Computed values

At the SCAN level, wurtzite CdSe (P6₃mc) shows an aggregate shear modulus of 15.0 GPa, an orientation-averaged Young's modulus of 41.1 GPa, a polycrystalline Poisson's ratio ν of 0.369, a stiffness matrix element C11 of 72.9 GPa, a stiffness matrix element C12 of 44.3 GPa and a stiffness matrix element C13 of 38.6 GPa. Experimentally, it has a shear modulus of 15 GPa (polycrystal, 298 K), a Young's modulus of 50 GPa, a Poisson's ratio of 0.37, a C11 of 74.9 GPa (single crystal, 300 K), a C12 of 46.09 GPa (wurtzite, single crystal, 298 K, adiabatic) and a C13 of 39.3 GPa (at room temperature, on a single crystal).

At the AM05 level, CsMnBr₃ (P6₃/mmc) shows an aggregate shear modulus of 4.59 GPa, an orientation-averaged Young's modulus of 12.1 GPa, a polycrystalline Poisson's ratio ν of 0.312, a stiffness matrix element C11 of 18.8 GPa, a stiffness matrix element C12 of 6.3 GPa and a stiffness matrix element C13 of 3.6 GPa.

According to DFT-HSE06, InVO4 (Cmcm) has an aggregate shear modulus of 46.3 GPa, an orientation-averaged Young's modulus of 119 GPa, a polycrystalline Poisson's ratio ν of 0.281, a stiffness matrix element C11 of 219 GPa, a stiffness matrix element C12 of 71.6 GPa and a stiffness matrix element C13 of 76.7 GPa.

At the vdW-DF3-opt2 level, Re₂P (Pnma) shows an aggregate shear modulus of 189 GPa, an orientation-averaged Young's modulus of 470 GPa, a polycrystalline Poisson's ratio ν of 0.245, a stiffness matrix element C11 of 644 GPa, a stiffness matrix element C12 of 208 GPa and a stiffness matrix element C13 of 195 GPa.

At the rev-vdW-DF2 level, MgAl₂O₄ spinel (Fd3̄m) shows an aggregate shear modulus of 99.6 GPa, an orientation-averaged Young's modulus of 254 GPa, a polycrystalline Poisson's ratio ν of 0.274, a stiffness matrix element C11 of 264 GPa, a stiffness matrix element C12 of 149 GPa and a stiffness matrix element C13 of 149 GPa. Experiment gives it a shear modulus of 108.5 GPa (spinel, 298 K), a Young's modulus of 240 GPa (spinel, ceramic, sintered, 3-10% porosity), a Poisson's ratio of 0.26 (spinel, polycrystal, 293 K), a C11 of 281.3 GPa (293 K, resonant sphere technique) and a C12 of 153 GPa (cubic, single crystal).

At the PBE0 level, Mg₁₀Si₃O₁₄(OH)₄ (Pnn2) shows an aggregate shear modulus of 97.0 GPa, an orientation-averaged Young's modulus of 240 GPa, a polycrystalline Poisson's ratio ν of 0.235, a stiffness matrix element C11 of 278 GPa, a stiffness matrix element C12 of 68.7 GPa and a stiffness matrix element C13 of 96.3 GPa. Experiment gives Mg10Si3O14(OH)4 (superhydrous B, Pnnm) a shear modulus of 96.99 GPa (Hill average of single-crystal elastic constants) and a Poisson's ratio of 0.24 (Hill average of single-crystal elastic constants).

At the r2SCAN+D3 level, hcp Cd shows an aggregate shear modulus of 26.9 GPa, an orientation-averaged Young's modulus of 69.3 GPa, a polycrystalline Poisson's ratio ν of 0.290, a stiffness matrix element C11 of 137 GPa, a stiffness matrix element C12 of 50.2 GPa and a stiffness matrix element C13 of 37.6 GPa. As measured, it has a shear modulus of 24 GPa (polycrystal, cast block, average over directions, torsion), a Young's modulus of 62.6 GPa (hcp), a Poisson's ratio of 0.3 (293 K, isotropic solid), a C11 of 115.8 GPa (single crystal, 298 K), a C12 of 40 GPa (hexagonal, single crystal, 298 K, adiabatic) and a C13 of 38.3 GPa (hcp, single crystal, 298 K).

At the vdW-DF2 level, CrOCl (Pmmn) shows an aggregate shear modulus of 27.4 GPa, an orientation-averaged Young's modulus of 67.5 GPa, a polycrystalline Poisson's ratio ν of 0.231, a stiffness matrix element C11 of 147 GPa, a stiffness matrix element C12 of 30.0 GPa and a stiffness matrix element C13 of 14.2 GPa.

According to optB88-vdW, rock salt CsF (Fm3̄m) has an aggregate shear modulus of 11.1 GPa, an orientation-averaged Young's modulus of 29.2 GPa, a polycrystalline Poisson's ratio ν of 0.320, a stiffness matrix element C11 of 55.4 GPa, a stiffness matrix element C12 of 12.9 GPa and a stiffness matrix element C13 of 12.9 GPa. When it is measured, the shear modulus is 9.61 GPa (NaCl structure, polycrystal, 298 K, Voigt-Reuss-Hill average of single-crystal constants, from single-crystal elastic constants), the Young's modulus is 25.41 GPa (NaCl structure, polycrystal, 298 K, Voigt-Reuss-Hill average of single-crystal constants, from single-crystal elastic constants), the Poisson's ratio is 0.318 (Voigt-Reuss-Hill average of Haussühl's measured elastic constants), the C11 is 44.06 GPa (NaCl structure) and the C12 is 15.4 GPa (rocksalt).

At the DFT-PBEsol level, C16 Zr2Ni (I4/mcm) shows an aggregate shear modulus of 24.1 GPa, an orientation-averaged Young's modulus of 68.0 GPa, a polycrystalline Poisson's ratio ν of 0.413, a stiffness matrix element C11 of 178 GPa, a stiffness matrix element C12 of 133 GPa and a stiffness matrix element C13 of 94.7 GPa. When Zr2Ni (I4/mcm) is measured, the C11 is 154.77 GPa (single crystal, 293 K), the C12 is 128.2 GPa (single crystal, 293 K) and the C13 is 85.7 GPa (single crystal, 293 K). When Zr2Ni (I4/mcm) is measured, the Young's modulus is 76.82 GPa (polycrystal, film, nanoindentation).

At the r2SCAN+D3 level, skutterudite CoAs3 (Im-3) shows an aggregate shear modulus of 100 GPa, an orientation-averaged Young's modulus of 239 GPa, a polycrystalline Poisson's ratio ν of 0.192, a stiffness matrix element C11 of 282 GPa, a stiffness matrix element C12 of 52.9 GPa and a stiffness matrix element C13 of 52.9 GPa.

At the LAK level, ceria (CeO₂) (Fm3̄m) shows an aggregate shear modulus of 68.0 GPa, an orientation-averaged Young's modulus of 181 GPa, a polycrystalline Poisson's ratio ν of 0.332, a stiffness matrix element C11 of 347 GPa, a stiffness matrix element C12 of 95.7 GPa and a stiffness matrix element C13 of 95.7 GPa. Experiment gives CeO2 (Fm-3m) a shear modulus of 82.7 GPa (cubic fluorite, ceramic, ultrasonic shear sound speed and XRD density), a Young's modulus of 249 GPa (fluorite, polycrystal, 298 K), a Poisson's ratio of 0.311 (cubic), a C11 of 403 GPa (Brillouin scattering) and a C12 of 105 GPa (Brillouin scattering).

According to HSE06+D3, rock salt CrN (Fm3̄m) has an aggregate shear modulus of 221 GPa, an orientation-averaged Young's modulus of 530 GPa, a polycrystalline Poisson's ratio ν of 0.197, a stiffness matrix element C11 of 691 GPa, a stiffness matrix element C12 of 91.2 GPa and a stiffness matrix element C13 of 91.2 GPa. In experiments on it, the Young's modulus is 400 GPa (298 K). In experiments on CrN (Fm-3m), the Poisson's ratio is 0.22 (film) and the C11 is 540 GPa (film, X-ray diffraction strain analysis of a polycrystalline coating).

At the r2SCANh level, orthorhombic GdAlO₃ shows an aggregate shear modulus of 126 GPa, an orientation-averaged Young's modulus of 315 GPa, a polycrystalline Poisson's ratio ν of 0.247, a stiffness matrix element C11 of 311 GPa, a stiffness matrix element C12 of 126 GPa and a stiffness matrix element C13 of 124 GPa. As measured, GdAlO3 (Pnma) has a shear modulus of 120 GPa (perovskite, isotropic aggregate).

According to PBE0, B1 NaBr has an aggregate shear modulus of 12.2 GPa, an orientation-averaged Young's modulus of 30.5 GPa, a polycrystalline Poisson's ratio ν of 0.252, a stiffness matrix element C11 of 41.4 GPa, a stiffness matrix element C12 of 10.0 GPa and a stiffness matrix element C13 of 10.0 GPa. In the lab, NaBr (Fm-3m) shows a shear modulus of 11.4 GPa, a Young's modulus of 30 GPa (polycrystal, 298 K), a Poisson's ratio of 0.26 (cubic, 293 K, polycrystal average from single-crystal data), a C11 of 40.12 GPa (NaCl structure, single crystal, 298 K, adiabatic, ultrasonic) and a C12 of 9.7 GPa (rock-salt, single crystal, 293 K).

At the DFT-r2SCAN level, rock salt TbN shows an aggregate shear modulus of 128 GPa, an orientation-averaged Young's modulus of 307 GPa, a polycrystalline Poisson's ratio ν of 0.201, a stiffness matrix element C11 of 344 GPa, a stiffness matrix element C12 of 84.8 GPa and a stiffness matrix element C13 of 84.8 GPa.